1. perovskite YTiO3: RPBE a-axis lattice constant 5.742 Å, b 7.760 Å, c-axis lattice parameter 5.377 Å; vs experiment: a = 5.679 Å (293 K, diffraction, on the paper's own axes)
2. gahnite (zinc aluminate): HSE06 heat of formation -2.8 eV atom⁻¹; vs experiment: formation enthalpy = -2071.1 kJ/mol (cubic, 298 K)
3. PrB6 (praseodymium hexaboride) (#221): optB86b-vdW a-axis lattice constant 4.139 Å; vs experiment: a = 4.134 Å (polycrystal)
4. ZnWO4 (P2/c): HSEsol C33 314 GPa, C44 72.6 GPa, C66 28.9 GPa
5. orthorhombic SiSe2 (Ibam): RPBE (remark: it relaxed far from the starting structure) calculated smallest direct band-gap energy Eg,dir 2.69 eV
6. BaV2O5(SeO3) (Pnma): r2SCAN+D3 calculated smallest direct band-gap energy Eg,dir 2.22 eV; vs experiment: band gap = 2.13 eV (powder, UV-vis diffuse reflectance)
7. rock salt calcium monotelluride (#225): optB88-vdW volume per atom 32 Å3/atom; vs experiment: volume = 31.93 Å³/atom (diffraction)
8. alpha-germanium(II) selenide, geometry from r2SCAN plus rVV10 nonlocal correlation: HSE06 calculated smallest direct band-gap energy Eg,dir 1.36 eV; vs experiment: smallest direct gap = 1.15 eV (single crystal, room-temperature absorption)
9. ErAu (Pm-3m): optB88-vdW volume per atom 22 Å3/atom; vs experiment: volume = 22.08 Å³/atom (diffraction)
10. rutile germanium(IV) oxide: r2SCAN+D4 calculated electronic band gap 2.6 eV; vs experiment: optical gap = 5.35 eV (rutile, direct-allowed transition)
11. FeO (Fm-3m): vdW-DF2 heat of formation -1.1 eV atom⁻¹; vs experiment: formation enthalpy = -272 kJ/mol
12. filled skutterudite PrFe4P12: r2SCAN+rVV10 (remark: 4f moments left out) spin moment at the Fe site 0.00 Bohr magnetons